Computed values

| Compound | Symmetry | System | expt. | Method | Remark | Theoretical bandgap energy [eV] |
|---|---|---|---|---|---|---|
| ReMoP2Cl2 | Cm | under biaxial strain of -4.5% in the (100) plane, other dimensions fixed | - | PBE+D3(BJ) | - | 0.0 |
| NbTa2 | P-3m1 | on the lattice of NbW2 | - | revPBE | - | 0.0 |
| Pb6S3SeTe2 | C2/m | -1% biaxial strain in the (100) plane | - | DFT-PBE | - | 0.4 |
| MoWTe4 | P-6m2 | +4.5% (0001) biaxial strain | - | hybrid DFT (HSE06) | - | 0.6 |
| AlGa3O6 | R3 | +3% (0001) biaxial strain | Al0.5Ga1.5O3 (alloy, monoclinic beta, C2/m): band gap 5.15 eV (film, XPS energy loss onset) | PBE0@PBE | - | 4.7 |
| Y3Si6N11 | P4bm | - | - | DFT (r2SCAN) | - | 3.5 |
| CdMgBr4 | - | 2D sheet | - | PBE+D3 | - | 3.6 |
| Tl2Ga2SSe3 | P3m1 | at 0.5 GPa | - | hybrid DFT (HSE06) | doubtful: the step to a band edge, which was taken from another method's bands, may not hold here | 0.4 |
| Al2GaInO6 | R3 | -3.6% (10-10) biaxial strain | - | HSE06@PBE | - | 5.2 |
| ZrHfO4 | P4/nbm | - | - | DFT (r2SCAN) | - | 4.4 |
| SiWO5 | Pm | - | - | HSE06@PBE | - | 4.3 |
| GeSi3 | R3m | +1.5% (0001) biaxial strain | - | HSE06@PBE | - | 1.0 |